Formula  Symmetry  Case  Functional  Remark  Result  lab value
Ag$_4$Cr$_3$CoO$_8$  C2/m, no. 12  -  r²SCAN  -  magnetic moment 0.19 μB/atom  -
monoclinic Ca2 Co1 O6 Ta1  P2_1/m  -  PBE+U  -  magnetic moment 0.00 μB/atom  -
AlB$_3$N$_3$P  Imm2, no. 44  at 1.5 GPa  GFN1-xTB (tight binding)  -  hole mass (harmonic mean over directions) 1.047 m_e  -
NaAgN$_2$O$_4$  Cm, no. 8  -  GGA-PBE  -  volume 15.3 Å³/atom  NaAgN2O4 (F222): volume = 14.32 Å³/atom (diffraction)
GaBNSb  Pmn21  -  PET-MAD-S 1.6 (machine-learned potential)  -  shear modulus (Hill average) 76.85 GPa; Young's modulus (Hill average) 187.4 GPa; Poisson's ratio (Hill average) 0.219; longitudinal speed of sound in a polycrystal 5.926 km/s; transverse speed of sound in a polycrystal 3.554 km/s; elastic Debye temperature 477.2 K  -
ordered W$_{0.5}$Mo$_{0.5}$O$_3$  P4cc, no. 103  -  RPBE  doubtful  electron effective mass 0.25 m_e  -
Ag  R$\bar{3}$m, no. 166  -  GGA-PBEsol  -  density 10.74 g/cm³; mean distance to the nearest neighbour 2.863 Å; lattice constant a 2.870 Å; lattice constant c 21.03 Å; shortest distance from Ag to another atom 2.863 Å  Ag (cubic close-packed, Fm-3m): density = 10.5 g/cm³
SnS$_2$  Ibam, no. 72  -  rVV10  -  volume 29.2 Å³/atom  -